KNaNb2O6 (Pm) was studied in SG4, where its mean electronic relative permittivity equals 5.308 and its long-wavelength refractive index (mean over directions) equals 2.304. When KNaNb2O6 (alloy, Amm2) is measured, the electronic permittivity is 4.8 (99% dense, 295 K, oscillator fit to infrared reflectivity and THz spectra). When Na0.5K0.5NbO3 (alloy, Amm2) is measured, the refractive index is 2.247 (film, at 670 nm, in the basal plane, 298 K, waveguide refractometry).
LaCO3F (#189) was studied in r²SCAN+D3(BJ)-ATM, where its mean electronic relative permittivity equals 3.111, its long-wavelength refractive index (mean over directions) equals 1.764 and its birefringence (extraordinary less ordinary index) equals 0.123.
MgZn3S3Te (#38) was studied in r2SCAN meta-GGA, where its mean electronic relative permittivity equals 5.566 and its long-wavelength refractive index (mean over directions) equals 2.359.
BeCd4S2Se3 (#44) was studied in DFT (PBEsol) (remark: doubtful), where its mean electronic relative permittivity equals 7.080 and its long-wavelength refractive index (mean over directions) equals 2.661.